Crystal	Symmetry	Case	Functional	Remark	Result	experiment
rutile (titania)	-	+4.5% axial strain in the [110] direction	PBEsol	-	average strain perpendicular to the loading direction -0.435 %	-
Co2LiS4	Fd-3m	-	PBE	doubtful	DOS near EF (about ±0.4 eV) 0.610 states/eV per atom	-
MnBaSb2	I4/mmm	+2% (001) biaxial strain	PBEsol	-	strain perpendicular to the (001) plane -1.916 %	-
AlGaIn2S6	Cm	+1% (010) biaxial strain	PBEsol	-	me* 0.47 mₑ	-
ordered ZnS0.5Se0.5	P-4m2	+3% (100) biaxial strain	PET-MAD-S 1.6 (machine-learned potential)	-	E_strained − E_unstrained 15.01 meV per atom; average of the two in-plane principal stresses (tension taken as positive) 3.693 GPa	-
AuCoMoTi	P4mm	+1.6% (001) biaxial strain	PBE	-	average volume per atom 15.2 Å³ per atom	-
Ti2ScYO6	P21/c	-	PBEsol	-	average volume per atom 11.5 Å³ per atom	-
SnGeO4	-	sheet, +0.8% uniaxial strain along a shortest lattice vector	PBEsol	-	in-plane transverse strain -0.203 %	-
CsCl-type RuZr	-	pressure: 5 GPa	PBEsol	-	average volume per atom 16.5 Å³ per atom	RuZr (Pm-3m) at ambient pressure: volume = 17.16 Å³/atom (diffraction)
NiCo3Si8	Pmmm	+2% axial strain in the [001] direction	SevenNet-l3i5 (machine-learned potential)	-	average volume per atom 12.9 Å³ per atom	-
ScAlO3 perovskite	Pnma	-0.75% biaxial strain in the (010) plane	rigid-ion Morse (force field)	-	E_strained − E_unstrained 1.433 meV per atom; average of the two in-plane principal stresses (tension taken as positive) -3.269 GPa	-
Be3Cd3S5Se	P3m1	-	LDA	-	calculated Eg (direct) 1.437 eV	-
ordered Sn0.5Ge0.5	R-3m	-	PET-OMAD-S (machine-learned potential)	-	average volume per atom 28.8 Å³ per atom	-
RuMnO3	R3c	-1% (0001) biaxial strain	PBE	-	lattice constant a 4.957 angstrom; unit-cell parameter c 14.46 angstrom; mass density 6.605 g/cm³; mean distance to the closest neighbouring atom 1.954 angstrom; minimum first-shell distance around O 1.933 angstrom; first-shell O bond distance (max.) 2.110 angstrom	-
Co4SiGe	P-6m2	-	RPBE	-	average volume per atom 11.4 Å³ per atom	-
NbAlLu4O10	Cc	+1.5% (001) biaxial strain	r2SCAN+D3(BJ)	doubtful: the result may have an error that comes from the set-up or the analysis	me* 1.56 mₑ	-
fluorite-type germania	-	-	PW91	doubtful	DOS near EF (about ±0.2 eV) 0.018 states/eV per atom	-
Al3Fe	Pm-3m	-	PBE+SOC	doubtful	DOS near EF (about ±0.2 eV) 0.746 states/eV per atom; average Fermi velocity 3.621 10⁵ m/s; Voigt–Reuss–Hill shear modulus 68.76 GPa; Young's modulus E in the Hill approximation 175.2 GPa; second-order elastic constant C11 192.9 GPa; second-order elastic constant C12 97.63 GPa	Al3Fe (C2/m): Young's modulus = 130 GPa
MnTe	P63/mmc	+2.4% biaxial strain in the (0001) plane	PBE	doubtful: it relaxed to a cell whose proportions differ from the given one's by over 8%	average volume per atom 24.2 Å³ per atom	unstrained MnTe (Fm-3m): volume = 26.73 Å³/atom (diffraction)
CoIrGeSi	P21	-	LDA	doubtful: the average over energy may be far from the value at the Fermi level itself, and can even change the other way	DOS near EF (about ±0.2 eV) 0.349 states/eV per atom	-
ordered Ge0.25Si0.75O2	Pmmm	uniaxial ε_[001] = -1.5%, ε⊥ = 0	PBEsol	-	mean distance to the closest neighbouring atom 1.783 angstrom; minimum first-shell distance around Ge 1.840 angstrom; first-shell Ge bond distance (max.) 1.860 angstrom	-
AlCdS2Cl	P2/m	-	LDA	-	softest optical mode frequency at q = 0 (negative if unstable) 39.77 cm⁻¹; average high-frequency dielectric constant 5.918; long-wavelength index of refraction (isotropic average) 2.433	-
ordered PtSi0.5Ge0.5	Pmc21	-0.5% (001) biaxial strain	PBE	-	first-shell Pt bond distance (max.) 3.005 angstrom; strain perpendicular to the (001) plane 0.543 %	-
MnAgK2F6	Fm-3m	cell parameters taken from Rb2AgMnF6	LDA	-	DOS near EF (about ±0.2 eV) 0.197 states/eV per atom; near-EF spin polarization 100 %; maximum site-projected spin moment 3.962 Bohr magnetons	-
AgLi3H8N4	I-4	-	revTPSS	-	me* 0.51 mₑ	-
GaIn2N3	P-3m1	+0.75% (10-10) biaxial strain	LDA	-	E_strained − E_unstrained 1.270 meV per atom; average of the two in-plane principal stresses (tension taken as positive) 2.612 GPa	-
ordered CdTe0.75Se0.25	P-43m	[001]–[110] shear strain: +5.4%	HSE06@PBE	-	calculated Eg (direct) 1.161 eV	-
ordered Cd0.5Zn0.5O	P3m1	-	BLYP	-	average volume per atom 14.8 Å³ per atom	-
ordered Ge0.2Si0.8C	R3m	-	LDA	-	mass density 3.873 g/cm³; mean distance to the closest neighbouring atom 1.883 angstrom; lattice constant a 3.097 angstrom; unit-cell parameter c 37.94 angstrom; average distance from the Ge site to its 4 nearest neighbors 1.933 angstrom	-
SbAlP2	P-4m2	-	PBE	-	DOS near EF (about ±0.2 eV) 0.341 states/eV per atom; average Fermi velocity 5.001 10⁵ m/s	-
W2LiO6	Fm-3m	-	PBEsol	-	mass density 6.936 g/cm³; mean distance to the closest neighbouring atom 2.005 angstrom; lattice constant a 7.667 angstrom; average distance from the Li site to its 12 nearest neighbors 2.711 angstrom	-
Al2YScO6	R3	-	PBE	doubtful	me* 2.66 mₑ	-